GdCaO2 in R-3m | r2SCAN | V/N 14.1 Å³ per atom
MoSn8Al15O32 in P1 | r2SCAN | V/N 14.3 Å³ per atom
AlPr7Cs24O24 in Cm | r2SCAN0 | V/N 27.5 Å³ per atom
scheelite hafnium germanate | r2SCAN | V/N 10.3 Å³ per atom; vs observed: volume 10.34 Å³/atom (diffraction)
Ir7Mg4La23 in P63mc | r2SCAN | V/N 30.8 Å³ per atom
2H-vanadium ditelluride | r2SCAN+rVV10 | V/N 26.2 Å³ per atom; vs observed: VTe2 (C2/m): volume 24.47 Å³/atom (diffraction)
Al4Zr5 in P63/mcm | r2SCAN | V/N 19.9 Å³ per atom
TiXe15N16H16O48F32 in Cm | r2SCAN+D4 | V/N 14.8 Å³ per atom